Simulation summary

Q: What does GGA-PBEsol give for the O(i)× defect in Pd7Cu3 (space group C2/m) (cell size N_atoms = 30)?
A: The DOS near EF (about ±0.4 eV) is 1.032 states/eV per atom.

Task: estimate the r2SCAN+rVV10 result for double perovskite Ca2CoTeO6.
Answer: maximum site-projected spin moment 2.636 μB
Experiment gives Ca2CoTeO6 (P21/c) an ordered moment of 2.37 μB (for Co, at 2.2 K, by neutron diffraction, on a powder).

Task: estimate the r2SCAN meta-GGA result for the Ag(Cu)× defect in AgCu4In (space group F-43m) (24-atom cell, μi = μi(pure element)).
Answer: defect formation enthalpy ΔHf 0.48 eV

Task: estimate the MACE-MPA-0 (machine-learned potential) result for IrCo3Ni (space group R3m).
Answer: ΔHf 0.08 eV atom⁻¹

Task: estimate the MS-B86bl result for RhCoCuAl3 (space group Amm2).
Answer: calculated energy gap 0.00 eV

Q: What does GGA-PBEsol give for the S(Br) defect (site 2 of 2) in RbK2SbBr6 (space group R3) (1 out of 18)?
A: The total magnetic moment per cell is 1 μB and the maximum site-projected spin moment is 0.161 μB.

Q: What does rVV10 give for vanadium(III) chloride (space group P-31m)?
A: The DOS near EF (about ±0.2 eV) is 0.914 states/eV per atom, the DOS spin polarization near EF is 100 % and the maximum site-projected spin moment is 1.791 μB.

Task: estimate the SevenNet-l3i5 (machine-learned potential) result for the (100) surface of MnAu2Ag (space group I-4m2) (6.0 Å film).
Answer: γ_surf 0.93 J/m^2

Task: estimate the GGA-PBEsol result for the Bi(Sc) defect (4-fold site) in Sc5Co2Te (space group Fmmm) (1 out of 20).
Answer: substitutional energy -0.38 eV

Task: estimate the LAK result for BaAgBi (space group P-6m2).
Answer: DOS near EF (about ±0.4 eV) 0.137 states/eV per atom

Task: estimate the r2SCAN meta-GGA result for a thin (10-10)-oriented layer of Ni2Zn2Ge (film thickness ~14 Å, plane indexed on the ordered lattice, Pt replacing the outermost Ni atoms).
Answer: DOS near EF (about ±0.2 eV) 0.400 states/eV per atom

Q: What does r2SCAN meta-GGA give for a two-dimensional crystal of HfZrS4?
A: The cell length a is 6.357 Å, the length of lattice vector b is 7.343 Å and the z_max − z_min of the atomic positions is 2.871 Å.

Q: What does HSE06 hybrid DFT give for a thin (100)-oriented layer of Al2BP3 (film thickness ~7 Å, plane indexed on the ordered lattice, As replacing the outermost P atoms)?
A: The calculated energy gap is 1.36 eV.

Task: estimate the MACE-MPA-0 (machine-learned potential) result for BaAlAs2O8 (space group P-3m1).
Answer: single-crystal elastic constant C44 20.14 GPa, frequency of the highest optical mode at Γ in the computed cell 870.6 1/cm, Poisson's ratio νH in the Hill approximation 0.315, polycrystalline longitudinal sound velocity 5.249 km s⁻¹, polycrystalline shear wave velocity 2.726 km s⁻¹ and Debye temperature derived from elastic moduli 362.6 K

Q: What does r2SCAN+SOC give for the Te(Sc)× defect (next to 6 Sb) in Sc3Sb2Te (space group P6_3/mmc) (cell size N_atoms = 48)?
A: The DOS near EF (about ±0.4 eV) is 0.509 states/eV per atom.

Task: estimate the GGA-PBEsol result for BeCd3Te4 (space group I-42m).
Answer: calculated largest Eg near the Fermi energy 1.168 eV and calculated electronic gap between occupied and empty levels 1.168 eV

Q: What does r2SCAN meta-GGA give for a (010) film of Pt5In (about 12 Å thick, with Ni for the outermost Pt)?
A: The DOS near EF (about ±0.2 eV) is 0.882 states/eV per atom, the DOS spin polarization near EF is -57.22 % and the maximum site-projected spin moment is 0.841 μB.

Task: estimate the GGA-PBEsol result for the Ag(Rh) defect in VRh2Ga (space group I4/mmm) (1 out of 16) (remark: doubtful).
Answer: total magnetic moment per cell 3.145 μB

Task: estimate the r2SCAN+rVV10 result for a two-dimensional crystal of 14H-lead iodide (N = 4 layers).
Answer: IP 6.44 eV

Task: estimate the r2SCAN meta-GGA result for the (11-20) surface of AsTe2 (space group P-3m1) (14.5 Å thick).
Answer: γ_surf 0.23 J/m^2

Q: What does MACE-MPA-0 (machine-learned potential) give for the (110) surface of CsCl-type uranium antimonide (13.0 Å thick)?
A: The γ_surf is 0.74 J/m^2.

Task: estimate the N12 result for the (10-10) surface of Hf2ZrMo3N6 (space group P-62m) (13.2 Å thick) (remark: doubtful: it includes the strain energy of another functional's geometry).
Answer: γ_surf 2.27 J/m^2

Task: estimate the r2SCAN+D3(BJ)-ATM result for the (010) surface of ScIn4N5 (space group Cm) (7.0 Å thick).
Answer: electron affinity χ 3.94 eV

Q: What does GGA-PBEsol give for the (10-10) surface of Ir2B3 (space group P63/mmc) (5.4 Å film)?
A: The WF is 5.25 eV.

Q: What does SevenNet-0 (machine-learned potential) give for CaPd2Sn (space group P63/mmc)?
A: The incompressibility is 71 GPa.

Q: What does HSE06 hybrid DFT give for the At(Cd)× defect in a sheet of CdAt2 (cell size N_atoms = 36)?
A: The IP is 5.90 eV.

Task: estimate the r2SCAN+rVV10 result for the (100) surface of LaVNiP2 (space group I-4m2) (7.6 Å thick).
Answer: IP 3.93 eV

Task: estimate the rVV10 result for Te substituting for S (site 1 of 3) in HfSn3S4Se4 (space group P1) (1 in 12).
Answer: substitutional energy 1.08 eV

Q: What does HSE06 hybrid DFT give for a thin (001)-oriented layer of Ca2PtAs2 (film thickness ~10 Å, plane indexed on the ordered lattice, P replacing the outermost As atoms)?
A: The calculated energy gap is 0.00 eV.

Task: estimate the HSE06+D3(BJ) result for a two-dimensional crystal of HfSSe (space group C2/m) (N = 3 layers).
Answer: calculated energy gap 1.40 eV

Task: estimate the rev-vdW-DF2 result for SnPt2Se6 (space group P-31m).
Answer: single-crystal elastic constant C44 4.50 GPa, Poisson's ratio νH in the Hill approximation 0.287 and harmonic mean of the directional hole effective masses 0.396 m₀

Task: estimate the HSE12 result for the (010) surface of Ba2Se3 (space group Cmc2_1) (8.8 Å thick) (remark: doubtful: it includes the strain energy of another functional's geometry).
Answer: γ_surf 0.27 J/m^2